First-principles data

PBE0@PBE predicts that Cd₂SeSO₈ in No. 6 has a calculated band gap of 4.81 eV.
PET-OMat-S (machine-learned potential) predicts that Sc₃AlInN₅ in No. 63 has a ΔHf of -1.28 eV/atom.
PBEsol predicts that Ba_Sr in SrTl in No. 123 (under +2.4% of biaxial strain in the (001) plane, 1 in 16) has a DOS near EF (about ±0.4 eV) of 0.589 states/eV per atom.
PBE gives Si_Ge⁰ in SnGe₂Si₃N₈ in No. 5 (28-atom cell, from the pure elements) (remark: doubtful: it includes the strain energy of another functional's geometry) a defect formation enthalpy ΔHf of -2.40 eV.
HSE06 predicts that I substituting for S in Mo2SSe2Te in P3m1 (1 in 4) has a calculated largest gap near EF of 0.559 eV, a calculated E_LUMO − E_HOMO of 0.000 eV and a largest single-site spin moment (m_max) of 0.307 μ_B.
PBEsol predicts that Zn_Al (6-fold site) in Co₂GaAl₂ in No. 156 (1 in 12) has an energy of substitution of 0.98 eV.
PBEsol predicts that a Li₂ZrF₆(101̄0) slab in No. 162 (17.2 Å film) has a ⟨dNN⟩ of 1.981 angstrom, a slab thickness d between the centres of the outermost atoms of 15.81 angstrom and a shortest interatomic distance of 1.873 angstrom.
LDA predicts that V_Hg⁰ in Hg₂SO₄ in No. 13 (28-atom cell) has a calculated largest gap near EF of 1.635 eV and a calculated E_LUMO − E_HOMO of 1.635 eV.
r2SCAN+rVV10 predicts that Sb_Te (site 2 of 4) in SnGeBi₄Te₈ in No. 2 (1 in 16) has an energy of substitution of 0.79 eV.
PBEsol gives Te_P in InAlPAs in No. 25 (1 in 8) an energy of substitution of 1.12 eV.
PBE predicts that Na2TaNbO6 in R3 has an average electron effective mass of 0.73 m_e.
PBE+D3(BJ) gives an ultrathin sheet of GeAsSe in No. 52 (2 layers) an ionization energy of 5.57 eV.
SevenNet-0+D3(BJ) (machine-learned potential) gives Suzuki-type Na₆CdCl₈ a Hill shear modulus of 13.40 GPa, an isotropic Young's modulus in the Voigt–Reuss–Hill (VRH) scheme of 34.09 GPa, a stiffness matrix element C11 of 50.06 GPa, a stiffness matrix element C12 of 12.36 GPa, a stiffness matrix element C44 of 10.64 GPa and a polycrystalline Poisson's ratio ν (Hill average) of 0.272.
PBE predicts that shandite-type Co₃Sn₂S₂ has a largest single-site spin moment (m_max) of 0.351 μ_B. When Co3Sn2S2 (R-3m) is measured, the ordered moment is 0.33 μB (rhombohedral shandite, single crystal, for Co, 10 K, SQUID hysteresis loop).
MACE-MPA-0 (machine-learned potential) predicts that V_S⁰ in In₂CS in No. 156 (36-atom cell, from the pure elements) has a defect formation enthalpy ΔHf of 1.58 eV.
PBE0@PBE predicts that a MgCdTe₂(112̄0) slab in No. 160 (13.9 Å film) has an EA of 3.36 eV.
LDA gives a GaAlPAs(112̄0) slab in No. 156 (9.8 Å film) an EA of 4.15 eV.
LDA predicts that the (0001) surface of MgNi4S6 in R-3 (16.0 Å film) (remark: doubtful: it includes the strain energy of another functional's geometry) has a specific surface energy of 1.18 J/m2.
PET-OMat-S (machine-learned potential) gives Fe₃PtPd₂ in No. 123 a bulk modulus of 154 GPa.
PBEsol gives BiSc₂InN₄ in No. 123 a lattice parameter a of 4.684 angstrom and a unit-cell parameter c of 4.730 angstrom.
PBE gives the (100) surface of Y2Sc3N5 in C2/m (14.3 Å film) an EA of 3.02 eV.
Buckingham (force field) predicts that a TiO₂(0 0 1) slab in No. 62 (9.0 Å film) has a specific surface energy of 0.74 J/m2. When TiO2 (rutile, P42/mnm) is measured, the mean surface energy is 2.2 J/m² (calorimetry).
PBE+D3 gives a Zn₅S₃Se₂(112̄0) slab in No. 160 (3.9 Å film) a calculated band gap of 3.37 eV.
PBEsol predicts that Mg_Ag (site 2 of 3) in LiAg₂Br₃ in No. 10 (1 in 8) has a lattice parameter a of 5.654 angstrom, a cell parameter along the b axis of 5.624 angstrom, a unit-cell parameter c of 8.937 angstrom, an average of the 6 shortest interatomic distances from the doping site of 2.694 angstrom and a volumetric strain based on volume per atom of 0.828 %.
PBEsol predicts that TaVTe₄Se₄ in No. 3 has a magnetic moment of 0.04 Bohr magnetons per atom.
rev-vdW-DF2 gives HfZrSn₄S₈Se₄ in No. 8 (remark: doubtful: it includes the strain energy of another functional's geometry) a ΔHf of -0.76 eV/atom.
r2SCAN+D3(BJ) gives rhombohedral SbI3 in R-3 a volume per atom of 41.6 Å3/atom. Experimentally, SbI3 (R-3) has a volume of 42.20 Å³/atom (diffraction).
PET-MAD-S 1.6+D3(BJ) (machine-learned potential) predicts that an ultrathin sheet of ZrPtS₂Se₂ in No. 6 (2 layers) has a cleaving energy of 0.39 J/m2.
PBEsol gives a Co₂ZrSi₂(1 0 0) slab in No. 139 (3.7 Å film) a specific surface energy of 2.65 J/m2.
HSE06@PBE gives the (11-20) surface of ZnSiN2 in P3m1 (9.1 Å film) a calculated lowest direct bandgap of 2.522 eV.
PBEsol gives an Ag(1 1 0) slab in No. 225 (7.2 Å film) a WF of 4.30 eV. Experimentally, it has a work function of 4.5 eV (single crystal, (110) face).
PW91 gives V_Ta⁰ in TaNbO₅ in No. 26 (28-atom cell, from the pure elements) (remark: doubtful: it includes the strain energy of another functional's geometry) a defect formation enthalpy ΔHf of 17.75 eV.